PBEsol predicts that B2 TiOs has an a-axis length of 3.060 angstrom. Measurements on TiOs (Pm-3m) find a = 3.081 Å (B2).
optB88-vdW gives the (001) B1 indium mononitride surface (thickness t = 14.0 Å) a near-Fermi-level density of states (DOS, window half-width ≈ 0.2 eV) of 0.271 states/eV per atom.
PBE gives the Ta_Nb defect in a sheet of NbSSe (14.3% Ta-doped, at an in-plane biaxial strain of +1%) (remark: doubtful) a near-Fermi-level density of states (DOS, window half-width ≈ 0.4 eV) of 0.689 states/eV per atom.
vdW-DF-C09 gives the V_Pb^{0} defect (site 2 of 3) in Pb3Ti2SnO9 (space group Pm) (30-atom simulation cell) a calculated largest energy gap near the Fermi level of 1.450 eV and a calculated highest occupied to lowest unoccupied eigenvalue gap of 0.668 eV.
PBE gives MnP-type nickel monosilicide (space group Pnma) a V/N of 12.2 Å³/atom. In the lab, it shows a volume of 12.09 Å³/atom (diffraction).
PBEsol gives Fe3C (triiron carbide) (space group R-3c) a near-Fermi-level density of states (DOS, window half-width ≈ 0.4 eV) of 0.894 states/eV per atom, a degree of spin polarisation around E_F of -32.58 % and a maximum local spin moment of 1.653 Bohr magnetons.
LDA predicts that the (001) tetragonal lanthanum carbide surface (thickness t = 9.8 Å) has a near-Fermi-level density of states (DOS, window half-width ≈ 0.2 eV) of 0.372 states/eV per atom.
MS2 predicts that OsFe3B4 (space group Pm) has a near-Fermi-level density of states (DOS, window half-width ≈ 0.4 eV) of 0.564 states/eV per atom, a degree of spin polarisation around E_F of -42.90 % and a maximum local spin moment of 2.090 Bohr magnetons.
PBEsol predicts that a (110) slab of NiS (nickel sulphide) (space group Fm-3m) (thickness t = 9.9 Å) has a DOS at the Fermi level of 0.641 states/eV per atom.
PBE gives the (010) In3AlGaAs5 surface (space group Cm) (thickness t = 8.4 Å) a calculated minimum vertical band gap of 1.050 eV.
PBEsol gives the Pb_Ta defect (site 1 of 2) in Zr2Ta3C5 (space group C2/m) (11.1% Pb-doped) an a-axis length of 10.67 angstrom, a unit cell dimension b of 3.234 angstrom, a lattice parameter c of 7.915 angstrom, an average of the 6 shortest interatomic distances from the doping site of 2.383 angstrom and an atomic volume change ΔΩ/Ω_0 of 2.627 %.
PET-MAD-S 1.6 (machine-learned potential) gives Li4MgHg2Ge (space group R3m) a second-order elastic constant C44 of 13.48 GPa.
PBEsol predicts that MoCrC2 (space group P-3m1) has a Debye characteristic temperature from elastic data of 881.4 K.
PET-OMAD-S (machine-learned potential) gives AlInGa2S6 (space group R3) a transverse acoustic velocity v_T in polycrystalline form of 2.762 km/s and a Debye characteristic temperature from elastic data of 347.5 K.
PBE gives the (010) ordered TiSi0.5Ge0.5 surface (space group C2/m) (thickness t = 7.3 Å) an electron work function of 4.00 eV.
MACE-MPA-0 (machine-learned potential) gives Ti3Ta2Ru5 (space group P2/m) a heat of formation of -0.60 eV/atom.
PW91 gives La substituting for Ca in cotunnite-type CaH2 (space group Pnma) (1 in 8) (remark: doubtful: the moment doesn't fit the electron count, so bands are partly filled on this k-mesh) a net magnetic moment of the simulation cell (spin only) of 0.553 Bohr magnetons and a maximum local spin moment of 0.092 Bohr magnetons.
HSE06@PBE gives stishovite (silicon(IV) oxide) (space group P42/mnm) a calculated VBM–CBM gap of 7.85 eV. Experiment gives it an optical gap of 8.75 eV (single crystal, 290 K, optical absorption threshold).
r2SCAN+rVV10 predicts that a (010)-oriented film of BaSnS2 (t ≈ 12 Å, outermost Ba atoms replaced with Ca) has an EA of 2.43 eV.
PBEsol gives the (110) Fe2CoMn surface (space group P4/mmm) (thickness t = 7.8 Å) an electron work function of 4.91 eV.
r²SCAN gives GePb2SiC3Sn (space group Pmm2) a V/N of 18.3 Å³/atom.
r2SCAN+D3(BJ) predicts that In2GaAsP2 (space group Cc) has a calculated VBM–CBM gap of 1.06 eV.
SevenNet-0 (machine-learned potential) predicts that NaYSeS (space group Cm) has a bulk modulus B_0 of 41 GPa.
vdW-DF-C09 predicts that the (100) TaNb3V2C6 surface (space group C2/m) (thickness t = 4.6 Å) has an electron work function of 4.21 eV.
PBEsol predicts that HfTiSi (space group Cmcm) has a near-Fermi-level density of states (DOS, window half-width ≈ 0.2 eV) of 1.242 states/eV per atom.
PET-OMat-S (machine-learned potential) gives the Nb_V defect in HfVTe4 (space group P2/m) (1 out of 4) (remark: doubtful: it includes the strain energy of another functional's geometry) a substitution energy E_sub of -0.37 eV.
PBE predicts that InGaScAlO6 (space group Cm) has an average distance d_avg from Al to the 4 nearest atoms of 1.843 angstrom and an average distance d_avg from Sc to the 4 nearest atoms of 2.106 angstrom.
LDA gives CV2 (space group Pbcn) a calculated VBM–CBM gap of 0.00 eV. As measured, VC0.5 (alloy, orthorhombic, Pbcn) has a band gap of 0 eV (a metal, no gap).
PBE0 predicts that N substituting for C (site 1 of 2) in HfC (space group P63mc) (6.25% N) (remark: doubtful) has a net magnetic moment of the simulation cell (spin only) of 0.500 Bohr magnetons and a maximum local spin moment of 0.028 Bohr magnetons.
r²SCAN gives Pb2SnSTe2 (space group Cm) a density ρ of 7.084 g/cm3, an average nearest-neighbor distance of 2.945 angstrom, an a-axis length of 23.27 angstrom, a unit cell dimension b of 4.442 angstrom, a lattice parameter c of 7.895 angstrom and a conventional unit-cell parameter β of 109.5 deg.
LDA predicts that the (11-20) Ge5Si2C surface (space group P3m1) (thickness t = 9.4 Å) has a calculated minimum vertical band gap of 0.401 eV.
r2SCAN+D3(BJ) predicts that ordered In0.5Al0.5N (space group P3m1) has a highest Γ-point phonon frequency of the simulation cell of 732.9 1/cm.